TiZnBi intermetallic (I4/mmm) | r2SCAN+D3(BJ)+SOC | average volume per atom 19.9 A^3/atom
KNa2Sb (potassium sodium antimonide) (R3m) | OFR2 | average volume per atom 36.8 A^3/atom
HfAlS (P4/nmm) | r2SCAN+rVV10 | average volume per atom 17.6 A^3/atom
Sr3CaO4 (strontium calcium oxide) (Pm-3m), uniaxial [001] strain of -1% | DFT (PBEsol) | average volume per atom 16.1 A^3/atom
ZnIn2SnN4 (zinc indium tin nitride) (I-4) | r2SCAN+D3(BJ) | average volume per atom 14.4 A^3/atom
ScSbO4 (Cmmm), uniaxial [010] strain of +1.6% | DFT (PBEsol) | average volume per atom 12.1 A^3/atom
Sn3S2Se4 (P-3m1), biaxially strained by +4.5% in the (0001) plane | rVV10 (remark: doubtful: it relaxed to a cell whose proportions differ from the given one's by over 8%) | average volume per atom 26.5 A^3/atom
BaSrHgP2 (Cmc21) | r2SCAN meta-GGA | average volume per atom 28.6 A^3/atom
SrHfCoAs2 (strontium hafnium cobalt arsenide) (I-4m2) | r2SCAN meta-GGA | average volume per atom 21.6 A^3/atom
MgSiAs2 (magnesium silicon arsenide) (Pna21) | r2SCAN meta-GGA | average volume per atom 23.5 A^3/atom
VW3CN3 (Amm2) | MACE-MPA-0 (machine-learned potential) | average volume per atom 9.7 A^3/atom
ZrV3C4 (zirconium vanadium carbide) (Pmm2) | vdW-DF-C09 | average volume per atom 12.3 A^3/atom
CaO (P63/mmc) | rigid-ion Morse (force field) | average volume per atom 16.8 A^3/atom [experiment: CaO (Fm-3m): volume = 13.91 Å³/atom (diffraction)]
Hg6S3SeTe2 (P3m1) | DFT (PBEsol) | average volume per atom 28.8 A^3/atom
In2AlGaSe4 (indium aluminum gallium selenide) (P1) | r2SCAN0 | average volume per atom 28.1 A^3/atom
Al5NAs4 (R3m) | DFT (PBEsol) | average volume per atom 20.2 A^3/atom